Fe3N (P6322); r2SCAN meta-GGA; maximum magnetic moment on an individual atom 2.39 μ_B; magnetisation μ_0M 2.08 T; magnitude of the spin polarization at the Fermi level 12 %; energy advantage of parallel spin alignment over the best alternative arrangement 52.9 meV per magnetic atom; vs lab value: ordered moment 2.2 μB (powder, for Fe, 4.2 K, time-of-flight neutron diffraction), saturation magnetisation 1.407 T (ε, 298 K)
rock-salt ScN; r2SCAN meta-GGA; mass density 4.30 g/cm³; E_compound − E_competing phases -280 meV per atom; cohesive energy 6.59 eV atom⁻¹; vs lab value: density 4.21 g/cm³ (cubic, theoretical density), cohesive energy 6.7 eV per atom (rock-salt)
LaCrSe3 (Cmcm); r2SCAN meta-GGA; mass density 6.15 g/cm³; cohesive energy 4.57 eV atom⁻¹
LiLaSn2 (Cmcm, No. 63); r2SCAN meta-GGA; enthalpy of formation -0.7 eV atom⁻¹
Ni2O3 (R-3c, No. 167); DFT (PBE); net magnetic moment μ 0.0 μB/atom
LaY3P4 (Cmmm, No. 65); r2SCAN+rVV10; enthalpy of formation -1.8 eV atom⁻¹
Cs2Zn3N2S (Cc, No. 9); r2SCAN meta-GGA; volume 25 A^3/atom
CsBeVO4 (P-3m1, No. 164); r2SCAN+rVV10; enthalpy of formation -2.7 eV atom⁻¹
ZrMn2P2 (I4/mmm), double counting: fixed, kelvin: 600; PBEsol+DMFT at 600 K with a fixed double counting; magnetic-ion contribution to the states at the poorer edge of the DMFT gap (0 if there is no gap or a wide band sets it) 0.0 %
CaGeF6 (Pna21, No. 33); r2SCAN meta-GGA (remark: without LO-TO splitting); highest optical phonon frequency at Γ 660 cm-1
CaAg2O4 (I41/a, No. 88); r2SCAN meta-GGA; net magnetic moment μ 0.0 μB/atom
VRh2Al2 (P4mm); PBEsol, quasi-harmonic to first order; PBEsol coefficient of linear thermal expansion (CLTE) at 300 K, averaged over the three axes 8.6 10⁻⁶/K; average α_L (PBEsol, 300–1000 K) 9.5 10⁻⁶/K; Grüneisen γ (PBEsol, 300 K) 1.86; α_V B_T (300 K, PBEsol) 5.28 MPa/K
Sr2GaOsO6 (P4/mmm, No. 123); r2SCAN meta-GGA; net magnetic moment μ 0.3 μB/atom
Tl2CuMnCl6 (P4/mnc, No. 128); r2SCAN+U; mass density 5.03 g/cm³; E_compound − E_competing phases 11 meV per atom
K2PdBr6 (Fm-3m, No. 225); DFT (PBE); net magnetic moment μ 0.0 μB/atom
Ta3Nb4V (Im-3m, No. 229); r2SCAN meta-GGA; enthalpy of formation 0.0 eV atom⁻¹
KCu2As4 (I4/mmm, No. 139); r2SCAN meta-GGA; calculated VBM–CBM gap 0.0 eV
RbPO3 (P21/c, No. 14); DFT (PBE); volume 18 A^3/atom; vs lab value: volume 16.50 Å³/atom (diffraction)
IrSeBr (P63mc, No. 186); r2SCAN meta-GGA; net magnetic moment μ 0.0 μB/atom
Ba2AuAlSi2 (P-6m2); r2SCAN meta-GGA; mass density 5.54 g/cm³; E_compound − E_competing phases 40 meV per atom; D(E_F) 0.62 per eV per atom
YRuGa3 (Pm-3m, No. 221); r2SCAN meta-GGA; enthalpy of formation -0.6 eV atom⁻¹
Mg3Ti6C2N7 (I41/a, No. 88); r2SCAN meta-GGA; volume 10 A^3/atom
Ag2TiIn (I4/mmm, No. 139); r2SCAN meta-GGA; net magnetic moment μ 0.0 μB/atom
Fr2CdSnPo4 (I-42m, No. 121); the RPA on the volume (on PBEsol's orbitals); V_0 (RPA) 42.15 A^3/atom